Calculated properties

FeMnTe<sub>2</sub> (space group P-3m1, No. 164) was studied in PET-OMat-S (machine-learned potential), where its lowest optical-branch frequency at the BZ center (negative for an imaginary mode) equals 137.1 cm⁻¹. A 2D sheet of alpha-mercury(I) molybdate (2 ML) was studied in rev-vdW-DF2, where its energy of cleavage equals 0.55 J/m2. L12 FePd<sub>3</sub> (space group Pm-3m, No. 221) was studied in MACE-MPA-0 (machine-learned potential), where its formation energy equals -0.10 eV per atom. In the lab, it shows a formation enthalpy of -0.1658 eV/atom (high-temperature direct synthesis calorimetry). A neutral P-on-Sb antisite in In4P3Sb (space group Amm2) (32-atom cell, from the pure elements) was studied in PBEsol+D3 (remark: doubtful: it includes the strain energy of another functional's geometry), where its formation enthalpy equals -0.52 eV. Within rev-vdW-DF2, Sn<sub>2</sub>SSe (space group P2<sub>1</sub>/m, No. 11) is found to have a hole eff. mass (directional harmonic avg.) of 0.380 mₑ. Within PBEsol, Hg<sub>2</sub>P<sub>3</sub>Cl (space group C2/c, No. 15) is found to have a volume of 21.6 Å3/atom. A 2D sheet of alpha-stannous oxide (space group P4/nmm, No. 129) (3 ML) was studied in MS2, where its electron affinity (EA) equals 4.10 eV. Experiment gives SnO (P4/nmm) an electron affinity of 3.8 eV (printed film about 4 nm thick, UPS). a L21 Zn<sub>2</sub>AgAu(110) slab (8.8 Å thick film) was studied in WC, where its work function equals 4.81 eV.